MACE-MPA-0 (machine-learned potential) gives MgCd3Hg2Te6 [P3m1] a lowest optical phonon at the zone centre (negative if imaginary) of 16.66 cm⁻¹.

DFT (r2SCAN) gives Ag2In2SeSTe2 [P1] a volume of 29.9 Å³/atom.

DFT (r2SCAN) gives InAl4PAs4 [R3m] (-1.5% uniaxial strain along [0001]) a lowest optical phonon at the zone centre (negative if imaginary) of 42.85 cm⁻¹, a mean electronic relative permittivity of 8.550 and a long-wavelength refractive index (mean over directions) of 2.924.

DFT (PBEsol) predicts that BaRh2Ga [R-3m] has an elastic constant C13 of 21.54 GPa, an elastic constant C33 of 106.7 GPa, an elastic constant C44 of 10.98 GPa, a Drude plasma energy (mean over directions) of 3.760 eV, a Drude plasma energy (in the basal plane) of 4.424 eV and a resistivity times mean free path, ρλ (mean over directions) of 16.04 10⁻¹⁶ Ω m².

PET-OMat-S (machine-learned potential) gives BaRhCoP2 [I-4m2] a lowest optical phonon at the zone centre (negative if imaginary) of 83.62 cm⁻¹.

HSE12s gives HgIn4As4S [R3m] (with the lattice vectors of HgIn4P4S) a theoretical band gap of 0.72 eV.

DFT (r2SCAN) gives VTa2Nb2 [C2/m] a volume of 17.2 Å³/atom.

DFT (r2SCAN) gives SrPbSO6 [P312] (with the lattice vectors of CaPbSO6) a mean distance to the nearest neighbour of 1.808 Å and a mean distance from the Sr site to its 6 nearest neighbours of 2.429 Å.

DFT (r2SCAN) gives 10H-ZnS [P63mc] (-2.4% biaxial strain in the (0001) plane, other dimensions held) a static permittivity of 8.0. In the lab, unstrained ZnS (F-43m) shows a static permittivity of 8.32 (experimental value quoted from earlier work).

DFT (PBEsol) predicts that Zr4SiC2Sb [P-6m2] has a density of 6.737 g/cm³, a mean distance to the nearest neighbour of 2.453 Å, a lattice constant a of 3.336 Å, a lattice constant c of 13.78 Å and a mean distance from the Si site to its 12 nearest neighbours of 3.081 Å.

WC gives HgPb3S3Se [R3m] a theoretical band gap of 0.50 eV.

HSE06+D3(BJ) gives HfSeTe [P3m1] (+1.2% uniaxial strain along [11-20]) a volume of 26.1 Å³/atom.